Q: What does DFT-PBEsol give for TaTiGe2 (Pmm2, #25) (+2.4% (001) biaxial strain)?
A: The maximum distance from Ta to its first-shell neighbors is 3.030 Å and the perpendicular strain ε⊥ along the (001) normal is -2.559 %.

Task: estimate the DFT-PBE result for H4MnO2Cl2 (C2/m, #12).
Answer: maximum local spin moment 4.123 μ_B

Q: What does DFT-PBEsol give for TiZrSn2O6 (P4mm, #99)?
A: The ΔHf is -2.42 eV/atom.

Task: estimate the SevenNet-l3i5 (machine-learned potential) result for MoCrO6 (P4mm, #99).
Answer: lowest zone-center optical phonon frequency (negative if imaginary) -235.2 1/cm

Q: What does DFT (LDA) give for NiCu2 (Fm-3m) (remark: without LO-TO splitting)?
A: The highest phonon wavenumber at q = 0 (without LO–TO splitting) is 282 1/cm.

Q: What does DFT-r2SCAN give for VTa3N4O4 (Cm, #8) (constrained to the Ta3NbN4O4 lattice)?
A: The mean distance to the closest neighbouring atom is 1.903 Å and the mean bond length between the V site and its 6 nearest neighbours is 2.028 Å.

Task: estimate the DFT-PBE result for YScSi (I4/mmm).
Answer: lowest zone-center optical phonon frequency (negative if imaginary) 112.4 1/cm

Q: What does rigid-ion Morse (force field) give for ilmenite-type manganese metagermanate?
A: The average volume per atom is 10.5 A^3/atom.
In experiments on MnGeO3 (Pbca), the volume is 12.07 Å³/atom (diffraction).

Task: estimate the optB88-vdW result for B2 CoAl (Pm-3m) (remark: without LO-TO splitting).
Answer: highest phonon wavenumber at q = 0 (without LO–TO splitting) 324 1/cm

Task: estimate the vdW-DF2 result for NaNbO3 (R3c) (+0.75% uniaxial strain along [0001]).
Answer: average volume per atom 12.9 A^3/atom
As measured, unstrained NaNbO3 (R3c) has a volume of 11.93 Å³/atom (84 K, diffraction).

Q: What does PET-OMat-S (machine-learned potential) give for Sb2RuFeO6 (Pmm2, #25) (remark: doubtful: it relaxed to a cell whose proportions differ from the given one's by over 8%; without LO-TO splitting)?
A: The highest phonon wavenumber at q = 0 (without LO–TO splitting) is 723 1/cm.

Task: estimate the DFT-PBEsol result for NbPb2AlO6 (Pmm2, #25).
Answer: ΔHf -2.25 eV/atom

Task: estimate the PBE+D3(BJ) result for ordered W0.25Mo0.75S2 (Imm2, #44).
Answer: direction-averaged hole mass mh (harmonic mean) 0.697 m₀

Q: What does r²SCAN+D3(BJ) give for ordered In0.8Al0.2Sb (R3m, #160)?
A: The CBM effective mass is 0.03 m₀.

Q: What does RPBE give for AlInCu2O4 (P-3m1, #164) (ε_biax = +1.6% in the (0001) plane, all other strains zero)?
A: The calculated band gap is 0.74 eV.

Task: estimate the DFT-PBE result for HfZrC2 (P4/mmm).
Answer: bulk modulus B0 232 GPa

Q: What does DFT-PBEsol give for HfZrO4 (Pc)?
A: The cell length a is 5.027 Å, the b lattice parameter is 5.230 Å, the c-axis length is 5.048 Å, the ρ_calc is 8.351 g/cm^3, the mean distance to the closest neighbouring atom is 2.060 Å and the interaxial angle β in the conventional cell is 90.37 deg.

Q: What does SCAN give for H2HgSiO4 (Pmc21, #26)?
A: The CBM effective mass is 0.32 m₀.

Q: What does DFT-PBEsol give for NiCo4Fe (P3m1, #156) (-0.5% (0001) biaxial strain)?
A: The magnetic moment is 1.55 Bohr magnetons per atom.

Q: What does DFT-PBEsol give for anatase (titanium(IV) oxide) (-1% axial strain in the [110] direction)?
A: The cell length a is 3.754 Å, the c-axis length is 9.594 Å, the ρ_calc is 3.923 g/cm^3, the mean distance to the closest neighbouring atom is 1.922 Å, the shortest O nearest-neighbour distance is 1.922 Å and the maximum distance from O to its first-shell neighbors is 1.984 Å.
When unstrained TiO2 (anatase, I41/amd) is measured, a = 3.785, c = 9.513 Å (powder, diffraction database) and the density is 3.79 g/cm³ (single crystal).

Q: What does DFT-PBEsol give for CaPbNb2O6 (Amm2)?
A: The calculated band gap is 0.00 eV.

Task: estimate the DFT-PBEsol result for ordered Sn0.5Si0.5C (P63mc, #186) (+0.75% axial strain in the [11-20] direction).
Answer: direction-averaged hole mass mh (harmonic mean) 0.501 m₀, E_strain 0.625 meV/atom and uniaxial stress (tension positive) 2.222 GPa

Task: estimate the DFT-r2SCAN result for Co3Cu (P-6m2, #187) (strained +3.38% in shear between [1-100] and [0001]).
Answer: electronic density of states near the Fermi level (within about 0.2 eV) 0.849 states/eV per atom, average electron speed at the Fermi level 3.190 10⁵ m/s, electron spin polarization in an energy window around EF -69.35 %, maximum local spin moment 1.849 μ_B, E_strain 2.806 meV/atom and shearing stress (τ) 2.345 GPa

Q: What does PET-OMAD-S+D3(BJ) (machine-learned potential) give for Mo3WS6Te2 (Imm2, #44) (-1.5% (010) biaxial strain)?
A: The E_strain is 5.988 meV/atom and the ⟨σ∥⟩ (tension positive) is -3.714 GPa.